Mg2Pt (P6222) by SevenNet-l3i5 (machine-learned potential) (remark: without LO-TO splitting) → highest phonon wavenumber at q = 0 (without LO–TO splitting) 261 cm-1
ordered Hf0.5Ti0.5VO4 (Imm2, orthorhombic) by PET-OMat-S (machine-learned potential) (remark: without LO-TO splitting) → highest phonon wavenumber at q = 0 (without LO–TO splitting) 781 cm-1
Ti6VSiC4 (P-6m2, hexagonal) by SevenNet-l3i5 (machine-learned potential) (remark: without LO-TO splitting) → highest phonon wavenumber at q = 0 (without LO–TO splitting) 675 cm-1
ordered Cs0.5K0.5Cl (R-3m, rhombohedral), at p = 4 GPa by GGA-PBEsol (remark: without LO-TO splitting) → highest phonon wavenumber at q = 0 (without LO–TO splitting) 181 cm-1
PbV3O8 (Cmmm) by MACE-MPA-0 (machine-learned potential) (remark: without LO-TO splitting) → highest phonon wavenumber at q = 0 (without LO–TO splitting) 714 cm-1
ordered MoS0.5SeTe0.5 (P3m1, trigonal) by PBE+D3(BJ) (remark: without LO-TO splitting) → highest phonon wavenumber at q = 0 (without LO–TO splitting) 424 cm-1
Ni-Cu-Al compound NiCuAl2 (P-6m2, hexagonal) by EAM (force field) (remark: doubtful: it relaxed to a cell whose proportions differ from the given one's by over 8%; without LO-TO splitting) → highest phonon wavenumber at q = 0 (without LO–TO splitting) 295 cm-1
ordered Ge0.25Si0.75 (R3m, rhombohedral), ε_biax = -2.4% in the (0001) plane by GFN1-xTB (tight binding) (remark: without LO-TO splitting) → highest phonon wavenumber at q = 0 (without LO–TO splitting) 477 cm-1; vs observed: Ge0.25Si0.75 (diamond-type random alloy, Fd-3m): highest zone-centre phonon = 502 cm⁻¹ (film, 300 K, Raman scattering)
delta-AuSn (P6_3/mmc, hexagonal) by GGA-PBEsol (remark: without LO-TO splitting) → highest phonon wavenumber at q = 0 (without LO–TO splitting) 162 cm-1
RhCuAl2 (Fm-3m) by MACE-MPA-0 (machine-learned potential) (remark: without LO-TO splitting) → highest phonon wavenumber at q = 0 (without LO–TO splitting) 306 cm-1
Ag2Se (Fm-3m), +1.2% biaxial strain in the (001) plane by PET-OMAD-S (machine-learned potential) (remark: without LO-TO splitting) → highest phonon wavenumber at q = 0 (without LO–TO splitting) 89 cm-1
Th-Al compound ThAl2 (P6/mmm, hexagonal), uniaxially strained by +2.4% along [0001] by MACE-MPA-0 (machine-learned potential) (remark: without LO-TO splitting) → highest phonon wavenumber at q = 0 (without LO–TO splitting) 388 cm-1
Mn6In2CN (P4/mmm, tetragonal) by PET-OMat-S (machine-learned potential) (remark: without LO-TO splitting) → highest phonon wavenumber at q = 0 (without LO–TO splitting) 587 cm-1
cobalt triantimonide skutterudite by GGA-PBE (remark: without LO-TO splitting) → highest phonon wavenumber at q = 0 (without LO–TO splitting) 258 cm-1; vs observed: highest zone-centre phonon = 275 cm⁻¹ (skutterudite, highest infrared-active F_u mode, far-infrared spectroscopy)
2H-SiC (P63mc), -1.5% biaxial strain in the (10-10) plane by GGA-PBEsol (remark: without LO-TO splitting) → highest phonon wavenumber at q = 0 (without LO–TO splitting) 857 cm-1; vs observed: unstrained SiC (3C (zinc blende), F-43m): highest zone-centre phonon = 797.5 cm⁻¹ (292 K, FTIR reflectance)
carbon (C), nanosheet, uniaxially strained by -1.5% along a shortest lattice vector by GGA-PBE (remark: without LO-TO splitting) → highest phonon wavenumber at q = 0 (without LO–TO splitting) 1613 cm-1